Simulation summary

DFT-LDA gives the (1 0 0) facet of Ga2Al3AsSb4 (space group Imm2) (8.7 Å film) an ionization energy of 4.83 eV.
GGA-PBE gives the (1 1 0) facet of Fe2CoNi (space group P4/mmm) (8.2 Å film) a net spin moment of 2.04 μB/atom.
vdW-DF-C09 gives BaTl2 (space group P63/mmc) a formation energy of -0.49 eV/atom.
GGA-PBEsol predicts that a Nb-for-Mo substitution (Nb_Mo) in WMoO6 (space group P4mm) (1 in 4) has a substitutional energy of -0.88 eV.
GGA-PBE gives FeNiB2 (space group Amm2) a unit cell dimension a of 2.993 Å, a b-axis lattice constant of 2.914 Å and a lattice constant c of 7.340 Å.
GGA-PBEsol predicts that Ga2AlBP4 (space group Cm) has a formation energy of -0.32 eV/atom.
GGA-PBEsol gives the (0 0 1) facet of TaB (space group Fm-3m) (4.6 Å film) an electronic density of states near the Fermi level (within about 0.2 eV) of 0.273 states/eV per atom.
GGA-PBEsol predicts that W2MoSiGe5 (space group C2) has a formation energy of -0.08 eV/atom.
GGA-PBEsol gives SiSn (space group R3m) an electronic density of states near the Fermi level (within about 0.4 eV) of 0.132 states/eV per atom.
HSE06@PBE gives AgLiS (space group Cmcm) a calculated E_gap of 2.34 eV.
In the lab, bulk V2O5 (layered bulk V2O5, Pmmn) shows an optical gap of 2.35 eV (optical measurement from earlier literature). HSE gives a 2D form of α-V2O5 (space group Pmmn) (2 layers) a calculated E_gap of 3.35 eV.
Experiment gives CeTe (Fm-3m) an ordered moment of 0.3 μB (for Ce). HSE gives NaCl-type CeTe a max. atomic spin moment ms of 0.998 Bohr magnetons.
DFT-LDA gives MgCdZn4O6 (space group P3m1) a calculated widest band gap in the vicinity of the Fermi level of 0.450 eV and a calculated HOMO-LUMO energy gap ΔEHL of 0.450 eV.
Experiment gives BaSi2 (P4332) a = 6.715 Å. Experiment gives BaSi2 (orthorhombic BaSi2 type, Pnma) a density of 3.54 g/cm³. GGA-PBE gives SrSi2-type BaSi2 a unit cell dimension a of 6.748 Å, a density of 4.182 g/cm³, a nearest-neighbor distance averaged over all atoms of 2.769 Å and an average distance between Ba and its 8 nearest neighbours of 3.403 Å.
MACE-MPA-0 (machine-learned potential) gives In3As2Sb (space group Cm) a polycrystalline shear modulus in the Voigt-Reuss-Hill approximation of 18.15 GPa, a VRH-averaged elastic modulus E of 48.11 GPa, a Poisson's ratio νH in the Hill approximation of 0.325 and an estimated Vickers hardness (empirical correlation) of 2.741 GPa.
GGA-PBE predicts that a neutral Mg vacancy (V_Mg) (7-fold site) in RbMg4ScAs4 (space group P2/m) (30-atom cell) (remark: doubtful) has a net spin magnetisation per cell of 0.455 Bohr magnetons and a max. atomic spin moment ms of 0.172 Bohr magnetons.